Computed values

r2SCAN meta-GGA gives MnCu5As (P4/mmm) (at 5 GPa) a theoretical band gap of 0.00 eV.
HSE06+D3(BJ) predicts that C14H14N4O6 (P-1, triclinic) (+3% [100] uniaxial strain) has a theoretical band gap of 3.58 eV.
DFT-LDA predicts that spinel MgNi2O4 has a theoretical band gap of 0.00 eV.
vdW-DF-cx predicts that Cr2TiTaN4 (Cm, monoclinic) has a theoretical band gap of 0.00 eV.
r²SCAN-L gives AgZrNO (P4/mmm) (at 2.5 GPa) a theoretical band gap of 0.00 eV.
PBE0 gives tetragonal CHN (I4mm) (at 2 GPa) a theoretical band gap of 8.97 eV.
r2SCAN meta-GGA gives MnCo2Bi3S6 (C2/m, monoclinic) a theoretical band gap of 0.00 eV.
MS-PBEl predicts that Nb2AlC MAX phase (+3.6% [11-20] uniaxial strain) has a theoretical band gap of 0.00 eV. As measured, unstrained Nb2AlC (MAX phase, P63/mmc) has a band gap of 0 eV (a metal, no gap).
DFT-LDA predicts that MnO2 (Pnnm) (+0.5% biaxial strain in the (001) plane) has a theoretical band gap of 0.00 eV. In the lab, unstrained MnO2 (P42/mnm) shows a band gap of 0.26 eV (powder).
DFT-LDA gives K3NbO4 (I-42m) a theoretical band gap of 3.38 eV.
r2SCAN meta-GGA predicts that ordered Hf0.5Zr0.5O2 (Cmmm, orthorhombic) has a theoretical band gap of 4.14 eV.
HSE06 hybrid DFT gives In2Ga3Al3As8 (P3m1) (-2.4% biaxial strain in the (10-10) plane) a theoretical band gap of 1.01 eV.